Calculated properties

cubic ordered Rb0.5Na0.5Br (#227) was studied in r2SCAN+rVV10 (remark: without LO-TO splitting), where its top zone-centre optical mode equals 157 cm-1. Within HSE06, tetragonal SmSF (#129) (remark: 4f levels left out) is found to have a calculated band gap of 2.1 eV. In the lab, it shows a band gap of 2.53 eV (optical absorption edge). triclinic Ca2(CN2)F2 (#2) was studied in HSE06, where its static k value equals 8. Within HSE06, ZrI2 (Pmn21) is found to have a calculated direct band gap of 0.75 eV. Measurements on it find a band gap of 0.1 eV (β (WTe2 type), approximate, electrical). rhombohedral Ba2SmTaO6 (#148) was studied in HSE06 (remark: 4f levels left out), where its calculated band gap equals 5.1 eV. Within r²SCAN, monoclinic ordered Hf0.5Ti0.5O2 (#13) is found to have a G-modulus of 67 GPa and an E-modulus of 178 GPa. orthorhombic NaSn2N3 (#36) was studied in r2SCAN+rVV10, where its magnetic moment equals 0.0 Bohr magnetons per atom. Within r²SCAN, hexagonal InCl (#186) is found to have a magnetic moment of 0.0 Bohr magnetons per atom.